{"compound": "PdS (palladium(II) sulfide)", "space_group": "P63/mmc, No. 194", "method": "DFT (PBEsol)", "volume [Å³ per atom]": 15.8, "experiment": "PdS (P42/m): volume = 17.08 Å³/atom (diffraction)"}
{"compound": "Mg2SSe", "space_group": "I-42d, No. 122", "method": "HSE06 hybrid DFT", "volume [Å³ per atom]": 24.5}
{"compound": "K2SnBr4", "space_group": "C2/m, No. 12", "method": "r2SCAN+D3(BJ)-ATM", "volume [Å³ per atom]": 34.0}
{"compound": "Ti2Ta2Zn", "space_group": "Fmmm, No. 69", "method": "PET-OMat-S (machine-learned potential)", "volume [Å³ per atom]": 17.2}